DFT results

According to r²SCAN, Y2Cu2P3 [C2/m] has an interband contribution to ε_2 at 3 eV of 12 and an interband contribution to ε_2 at 5 eV of 9.3.
According to r²SCAN, RhAu3Zn4 [P4/mmm, no. 123] has a N(E_F) of 0.24 per eV per atom.
According to r²SCAN, NaBa3Pu2O9 [Cm, no. 8] has a separation of the two highest valence bands in the VBM spin channel of 0.01 eV.
At the r²SCAN level, Ra2SrOsO6 [I4/m] shows a largest on-site spin moment (sphere-integrated) of 0.87 μB.
According to r2SCAN + SOC, ordered BaBr0.5Cl1.5 [P-4m2, no. 115] has a valence-band spin-splitting energy of 0.00 meV and a conduction-band spin splitting Δ_c of 0.00 meV.
According to r2SCAN+rVV10, CaHgI4 [P2/m, no. 10] has a m_e* (8° from [001]) of 0.37 m₀, an electron mass parallel to the b-axis of 0.59 m₀ and an effective electron mass at 8° to the a* axis of 3.9 m₀.
At the r²SCAN level, HoAu3Al7 [R-3c, no. 167] shows a cell volume per atom of 17.8 Å3/atom. Experiment gives it a volume of 17.58 Å³/atom (diffraction).
According to r2SCAN+rVV10, Bi2CuSnSe5 [Cmc2_1, no. 36] has a N(E_F) of 0.28 per eV per atom.